First-principles data

| Formula | Space group | Case | Theory | Remark | Result | experimental value |
|---|---|---|---|---|---|---|
| Tl$_2$VF$_6$ | Fm$\bar{3}$m | -0.8% strain applied along the [111] axis | DFT-PBEsol | - | spin polarization around the Fermi energy 100 %; largest on-site spin moment 0.833 μB; ΔE vs. the undeformed cell 0.051 meV atom⁻¹; uniaxial normal stress (compression negative) -0.126 GPa | - |
| CePdGa6 | P4/mmm | - | DFT-PBEsol | - | spin polarization around the Fermi energy 35.66 %; largest on-site spin moment 0.227 μB | - |
| Cr$_5$FeIr$_2$N$_2$ | I4/mmm | - | DFT-PBEsol | - | spin polarization around the Fermi energy 7.47 %; G$_H$ 187.8 GPa; modulus of elasticity (Hill average) 460.5 GPa; highest Gamma-point phonon wavenumber of the calculated cell 721.6 cm^-1; Poisson's ratio (Voigt–Reuss–Hill average) 0.226; aggregate compressional wave velocity V$_P$ 6.830 km s⁻¹ | - |
| Fe$_3$CoMn$_2$ | P4/mmm | under 2.5 GPa | DFT-PBEsol | doubtful | spin polarization around the Fermi energy -13.52 %; largest on-site spin moment 1.544 μB | - |
| Pb2Fe2OS2F2 | I4/mmm | at 4 GPa | DFT-PBEsol | doubtful: two programs disagree under PBEsol | spin polarization around the Fermi energy -9.71 % | - |
| CuFeSb | P4/nmm | - | DFT (r2SCAN) | - | spin polarization around the Fermi energy -22.86 %; largest on-site spin moment 2.819 μB | ordered moment 1.5 μB (for Fe, neutron powder diffraction) |
| Mo$_2$InGaO$_6$ | Pm | - | SCAN | doubtful | spin polarization around the Fermi energy 30.13 % | - |
| V6CuAu | Pm-3 | - | hybrid DFT (HSE06) | - | spin polarization around the Fermi energy 45.44 %; largest on-site spin moment 0.666 μB | - |
| Ti4WCu3 | P4/mmm | - | DFT-PBEsol | - | spin polarization around the Fermi energy 0.16 %; G$_H$ 51.66 GPa; modulus of elasticity (Hill average) 139.2 GPa; stiffness matrix element C11 205.1 GPa; stiffness matrix element C12 144.9 GPa; stiffness matrix element C13 123.8 GPa | - |
| Lu$_3$Ni$_2$O$_6$ | I4/mmm | keeping the La$_3$Ni$_2$O$_6$ lattice | DFT (r2SCAN) | doubtful | spin polarization around the Fermi energy -47.35 %; largest on-site spin moment 0.706 μB | - |
| Mn$_4$Pd$_3$Pt | P4/mmm | - | DFT (r2SCAN) | not the ground state; doubtful | spin polarization around the Fermi energy -9.30 % | - |
| Ni$_7$Ag | Fm$\bar{3}$m | keeping the Pd$_7$Ag lattice | hybrid DFT (HSE06) | - | spin polarization around the Fermi energy -5.15 %; largest on-site spin moment 0.902 μB | - |
| CoPdCu$_2$N | P4/mmm | - | DFT-PBEsol | - | spin polarization around the Fermi energy -60.02 %; largest on-site spin moment 1.192 μB | - |
| TiNb$_2$CN$_2$ | P3m1 | - | DFT (r2SCAN) | - | spin polarization around the Fermi energy 18.88 %; largest on-site spin moment 0.377 μB | - |
| Mn$_2$CoSn | F$\bar{4}$3m | (111) in-plane biaxial strain of -2% | DFT (r2SCAN) | doubtful: the run may have ended in a false, metastable or unconverged electronic or spin state | spin polarization around the Fermi energy -10.10 %; largest on-site spin moment 3.886 μB | - |
| Sc4HfTiIn6 | I4/mmm | +0.75% biaxial strain in the (001) plane | DFT-PBEsol | - | spin polarization around the Fermi energy 14.03 %; largest on-site spin moment 0.352 μB; ΔE vs. the undeformed cell 0.812 meV atom⁻¹; average in-plane stress (tensile positive) 0.849 GPa | - |
| CoPt$_7$Ge$_2$ | Cm | - | DFT (r2SCAN) | - | spin polarization around the Fermi energy -8.56 %; largest on-site spin moment 2.126 μB | - |
| Nb$_3$Ru$_6$MnFe$_2$ | Immm | - | hybrid DFT (HSE06) | - | spin polarization around the Fermi energy 30.66 %; largest on-site spin moment 4.247 μB; formation energy referenced to the Fm$\bar{3}$m phases of NbRu$_2$Fe and NbRu$_2$Mn -13.46 meV atom⁻¹ | - |
| Ti2CuPd5 | I4/mmm | -3.6% biaxial strain in the (001) plane, other dimensions held | DFT (r2SCAN) | - | spin polarization around the Fermi energy 77.74 %; ΔE vs. the undeformed cell 53.32 meV atom⁻¹; average in-plane stress (tensile positive) -18.08 GPa | - |
| Mo$_2$NiGa | F$\bar{4}$3m | keeping the Fe$_2$NiGa lattice | HSEsol | - | spin polarization around the Fermi energy 91.30 %; largest on-site spin moment 0.771 μB | - |
| LaTi2GaC | P4/mmm | - | hybrid DFT (HSE06) | - | spin polarization around the Fermi energy 52.91 %; largest on-site spin moment 0.875 μB | - |
| Ba$_2$CoSbO$_6$ | Fm$\bar{3}$m | - | DFT (r2SCAN) | not the ground state | spin polarization around the Fermi energy -99.99 %; largest on-site spin moment 3.009 μB | - |
| TiBiSe$_2$ | P$\bar{6}$m2 | - | hybrid DFT (HSE06) | - | spin polarization around the Fermi energy 32.12 %; largest on-site spin moment 0.783 μB | - |
| Y$_2$TiNbSi$_2$ | P$\bar{4}$m2 | - | DFT-PBEsol | - | spin polarization around the Fermi energy 16.58 %; G$_H$ 47.57 GPa; modulus of elasticity (Hill average) 123.5 GPa; stiffness matrix element C11 134.8 GPa; stiffness matrix element C12 100.3 GPa; stiffness matrix element C13 69.14 GPa | - |